Calculated properties

| formula | space group | expt. | functional | result |
|---|---|---|---|---|
| intermetallic SrCoIn₅ | P4/mmm | - | r2SCAN | log moment slope with log volume 2.88; hydrostatic bulk modulus 51.0 GPa |
| intermetallic ZrNi₄Zn₈ | I4/mmm | - | r2SCAN | interband ε2 (0.5 eV) 126; interband ε2 (0.75 eV) 71; interband ε2 (1 eV) 39; interband ε2 (1.25 eV) 25; interband ε2 (1.5 eV) 18; interband ε2 (2 eV) 18 |
| sodium platinum iridium sulfide Na₂PtIr₂S₆ | C2/m | - | r2SCAN | mean Bader basin volume (Na) 9.6 Å³; mean Bader basin volume (Pt) 16.3 Å³; mean Bader basin volume (Ir) 16.2 Å³; mean Bader basin volume (S) 24.3 Å³ |
| intermetallic Ca₂Ir₃AuGa₄ | P4̄m2 | - | r2SCAN | nearest neighbours (Ir–Ga) 2.45 Å; nearest neighbours (Au–Ga) 2.55 Å; nearest neighbours (Ca–Ir) 3.16 Å |
| yttrium copper telluride YCuTe₂ | Pnma | YCuTe2 (low-temperature trigonal, P-3m1): band gap 0.6 eV (ceramic) | HSE06 | calculated band gap 1.17 eV |
| Ru-1212 (Sr₂EuCu₂RuO₈) | P4/mmm | - | r2SCAN | shear modulus 73.3 GPa; Young's modulus 189 GPa; Poisson ratio 0.29; density 6.64 g/cm³; hydrostatic bulk modulus 141 GPa; universal anisotropy index 0.62 |
| Sr8PtSi2O14 | C2 | - | r2SCAN | hydrostatic bulk modulus 91.1 GPa |
| Sc2Mn2Zn15 | R-3m | - | r2SCAN | electrons per atom (filled shells, Sc 3d) 2.3; band centre from the Fermi level (filled shells, Sc 3d) -1.53 eV; electrons per atom (filled shells, Mn 3d) 5.7; band centre from the Fermi level (filled shells, Mn 3d) -3.32 eV; electrons per atom (filled shells, Zn 3d) 10; band centre from the Fermi level (filled shells, Zn 3d) -7.80 eV |
| C₁₇H₁₅NO₄S | P1̄ | - | r²SCAN + spin-orbit coupling | valence spin splitting 0.00 meV; valence spin splitting coefficient α 0.00 eV Å; conduction spin splitting 0.00 meV; conduction spin splitting coefficient α 0.00 eV Å |
| Cs4RbU3O12 | Im-3m | - | r2SCAN | electrons per atom (filled shells, U 5f) 2.6; band centre from the Fermi level (filled shells, U 5f) -1.86 eV; electrons per atom (filled shells, O 2p) 4.6; band centre from the Fermi level (filled shells, O 2p) -2.02 eV |
| intermetallic Y₃Ni₄Ga₂ | C2/m | - | r2SCAN | reflectance (450 nm) 51 %; reflectance (550 nm) 55 %; reflectance (633 nm) 55 %; reflectance (650 nm) 55 % |
| barium bismuth gallium oxide BaBi₂Ga₂O₇ | C2 | - | r²SCAN shifted to the HSE06 gap | onset of direct absorption at 1 per μm 4.24 eV; calculated onset above band gap 0.09 eV; onset of direct absorption at 10 per μm 4.48 eV; direct absorption at 589 nm 0.00 per μm; efficiency of an ideal solar cell 0.5 μm thick by direct absorption 0.0 % |
| scandium vanadium oxide Sc₃VO₇ | C222₁ | - | r2SCAN | mean Bader basin volume (Sc) 8.6 Å³; mean Bader basin volume (V) 6.0 Å³; mean Bader basin volume (O) 12.6 Å³ |
| CaLa2N2 | Immm | - | r2SCAN | volume 22.0 Å³/atom |
| copper indium ruthenium oxide Cu₂InRuO₆ | P1̄ | - | r2SCAN | effective density of valence states at 300 K 2.3e+20 per cm³; distance to the next valence band of its spin 0.14 eV; distance to the valence top of the other spin 0.27 eV |
| intermetallic Sc₅Pd₄Ag | P4/mmm | - | r2SCAN | shear modulus 37.4 GPa; Young's modulus 101 GPa; Poisson ratio 0.35; density 6.90 g/cm³; hydrostatic bulk modulus 113 GPa; universal anisotropy index 0.16 |